DFT results

We ran rev-vdW-DF2 on KCu₂S₂ (Pnnm, No. 58) and found that its formation enthalpy is -0.6 eV atom⁻¹.
When NiAuAl₄ (I4₁/amd, No. 141) is calculated with r²SCAN, for the best-conducting or the mean polarisation, the lowest plasmon energy for the electric field along the most conductive direction or averaged over directions is 16.73 eV.
When ScPt (P213) is calculated with DFT (r2SCAN), the crystal density is 10.85 g/cm^3, the energy above the convex hull of competing phases is 109 meV per atom, the cohesive energy per atom is 6.06 eV atom⁻¹ and the density of states at the Fermi energy is 0.33 per eV per atom.
When Na₄In₂F (Cmmm, No. 65) is calculated with DFT (r2SCAN), the crystal density is 3.48 g/cm^3, the energy above the convex hull of competing phases is 60 meV per atom, the cohesive energy per atom is 2.36 eV atom⁻¹ and the density of states at the Fermi energy is 0.22 per eV per atom.
We ran Boltzmann transport at a constant relaxation time (r²SCAN's bands fitted to HSE06's, with spin-orbit coupling) on CaO (P6₃/mmc, No. 194) (temperature: 300, bands: hse06, doping: 19) and found that its Seebeck coefficient at 300 K and an electron concentration of 10¹⁹ cm⁻³ in the constant relaxation time approximation is -350 μV K⁻¹, its conductivity mass of electrons (n = 10¹⁹ cm⁻³, T = 300 K) is 0.64 mₑ, its Nv*K* for 10¹⁹ electrons/cm³ at T = 300 K is 3.7, its maximum n-type power factor at 300 K (τ = 10 fs) is 11.9 μW/(cm K²), its maximum n-type power factor along the best axis at 300 K (τ = 10 fs) is 13.3 μW/(cm K²) and its peak σS² along the most favorable axis relative to σS² along the least favorable axis at equal n-type doping (300 K) is 1.2.
We ran DFT-PBE on La₂RhN₃ (Immm, No. 71) and found that its net magnetization is 0.0 μB/atom.
We ran DFT (r2SCAN) on Pb₃Zn₁₇S₁₇ (P3m1, No. 156) and found that its theoretical energy band gap is 0.0 eV.
When ZnB₂N₂ (R3̄m, No. 166) is calculated with r²SCAN+rVV10, from the optical spectrum, the ħω_p (Drude) is 3.98 eV.
We ran DFT-PBEsol on Li₅Mg₂In₂Al (R3̄m, No. 166) (wavelength: 300, thickness: 10) and found that its minimum plasma energy over polarizations is 5.06 eV, its second-largest principal plasma energy ħω_p as a fraction of the largest is 1, its reflectivity R(λ = 300 nm) is 67 %, its localised surface plasmon Q factor (−ε1/ε2) for 300 nm light is 1.48, its color coordinate L* is 91 and its CIE a* is -3.
When KGeIO6 (P312) is calculated with r²SCAN, of the electrons alone, at long wavelengths, the refr. index is 1.702 and the Δn is 0.251.
When Li₃BiBr₆ (R3, No. 146) is calculated with DFT (r2SCAN), the mean atomic volume is 27 Å^3/atom.
When rock-salt CdTe (Fm3̄m, No. 225) is calculated with rev-vdW-DF2, the net magnetization is 0.0 μB/atom.
We ran r²SCAN+rVV10 on NaCaAs (P4/nmm) and found that its formation enthalpy is -1.0 eV atom⁻¹.
We ran hybrid DFT (HSE06) on RbZnF₃ (P6₃/mmc, No. 194) and found that its theoretical energy band gap is 7.1 eV.
When K4BeP2 (R-3m) is calculated with DFT (r2SCAN), the formation enthalpy is -0.5 eV atom⁻¹.
We ran DFT (r2SCAN) on La3Au (P4/mmm) and found that its maximum magnetic moment on an individual atom is 0.30 μB, its saturation magnetic polarisation Js is 0.11 T, its magnitude of the spin polarization at the Fermi level is 17 % and its E(lowest non-FM order) − E(FM) is 8 meV per magnetic atom.
When HfNb₂ (I4/mmm, No. 139) is calculated with DFT (r2SCAN), the theoretical energy band gap is 0.0 eV.
When perovskite-type Sc₃InB is calculated with DFT (LDA), the mean atomic volume is 19 Å^3/atom. In the lab, it shows a volume of 18.96 Å³/atom (diffraction).
When WAs₂ (C2/m, No. 12) is calculated with DFT (r2SCAN), the net magnetization is 0.0 μB/atom.
When LuHfO3F (P-1) is calculated with DFT (r2SCAN), the crystal density is 9.46 g/cm^3, the energy above the convex hull of competing phases is 42 meV per atom and the cohesive energy per atom is 7.28 eV atom⁻¹.
When CaZnGeO4 (I-4) is calculated with DFT (r2SCAN) (remark: without LO-TO splitting), the top zone-centre optical mode is 759 1/cm.
When YbIn₂Sn (P4/mmm, No. 123) is calculated with DFT (r2SCAN), the net magnetization is 0.0 μB/atom.
We ran an independent-particle absorption spectrum (r²SCAN+rVV10, shifted to HSE06's gap) on Cs₂BeGeSe₄ (Fddd, No. 70) (gap: HSE06, wavelength: 345, thickness: 500) and found that its theoretical offset of the absorption edge above Eg is 0.32 eV, its refractive index n (λ = 345 nm) is 2.47 and its Δn at 345 nm is 0.317.
We ran DFT (r2SCAN) on Th₃Si₂ (P4/mbm, No. 127) and found that its net magnetization is 0.0 μB/atom.
We ran DFT (r2SCAN) on TaNbC2 (P63/mmc) and found that its crystal density is 11.09 g/cm^3, its cohesive energy per atom is 8.09 eV atom⁻¹ and its density of states at the Fermi energy is 0.17 per eV per atom.
When ScMo2B6 (R-3m) is calculated with isotropic Eliashberg theory in r²SCAN, the Tc (isotropic Migdal–Eliashberg) is 0.0 K.
When LiLuPd2 (P4/mmm) is calculated with DFT-PBEsol, the ρph(300 K) along the most conductive axis is 7.74 μΩ-cm, the resistivity anisotropy ρ_max/ρ_min is 1.69, the ρph(77 K) from Ziman's resistivity formula is 1.96 μΩ-cm, the phonon-limited (1/ρ)(dρ/dT) at T = 300 K is 0.36 % per K, the Drude transport lifetime τtr at T = 300 K is 28.3 fs and the unscreened plasma energy ħω_p calculated with the PBEsol functional is 4.03 eV.
We ran r²SCAN+rVV10 on YOI (P4/nmm, No. 129) and found that its formation enthalpy is -3.0 eV atom⁻¹.
When Rb₂MgTiO₄ (Cc, No. 9) is calculated with r²SCAN+rVV10, the crystal density is 3.74 g/cm^3, the energy above the convex hull of competing phases is 41 meV per atom and the cohesive energy per atom is 5.20 eV atom⁻¹.
We ran r²SCAN+U on FeTiO₃ (Cc, No. 9) and found that its crystal density is 4.79 g/cm^3 and its energy above the convex hull of competing phases is 25 meV per atom. In the lab, FeTiO3 (ilmenite, R-3) shows a density of 4.79 g/cm³.
We ran DFT (r2SCAN) on Na₂NiP (P6₃/mmc, No. 194) and found that its crystal density is 2.37 g/cm^3, its cohesive energy per atom is 2.89 eV atom⁻¹ and its density of states at the Fermi energy is 0.596 per eV per atom.
When LaScO₃ (Imma, No. 74) is calculated with r²SCAN, of the electrons alone, at long wavelengths, the refr. index is 2.161 and the Δn is 0.079. When LaScO3 (Pnma) is measured, the refractive index is 2.11 (film, ellipsometry at 400 nm).